First-principles data

Calculations on trigonal CGe2Si3 (#156) with PET-OMat-S (machine-learned potential) yield a ΔHf of 0.3 eV atom⁻¹.
Calculations on Ni6Sn2BiSb (Pmm2) with revPBE (remark: doubtful: it includes the strain energy of another functional's geometry) yield a ΔHf of 0.0 eV atom⁻¹.
With PBE, we obtain for tetragonal HfO8TiZr2 (#82) a ΔHf of -3.3 eV atom⁻¹.
Calculations on a (1 0 0) slab of tetragonal Bi2In5P3 (#119) (4.4 Å slab) with r2SCAN yield a theoretical lowest direct band-gap energy E_dir of 0.911 eV.
Calculations on molybdenum at the niobium position (Mo_Nb) in CNb2P MAX phase (1 of 16 replaced) with rev-vdW-DF2 (remark: doubtful: it includes the strain energy of another functional's geometry) yield an energy of substitution of 1.3 eV.
With revTPSS, we obtain for a sheet of 3R-MoSe2 (2 monolayers) a theoretical bandgap of 1.1 eV. In experiments on MoSe2 (3-layer polytype, R3m), the optical gap is 1.4 eV (nanostructure, 2 layers, 4 K, photoluminescence).
Calculations on a sheet of W2MoS5Se with PBEsol yield a theoretical largest energy gap near the Fermi level of 1.695 eV and a theoretical E_gap (HOMO-LUMO) of 1.695 eV.
With vdW-DF, we obtain for a (0 0 1) slab of rutile (O2Ti) (7.4 Å slab) an electron affinity (EA) of 4.1 eV. Measurements on O2Ti (rutile, P42/mnm) find an electron affinity of 4 eV (single crystal, derived from Au barrier height, assuming effective mass 9 m0, Au Schottky barrier).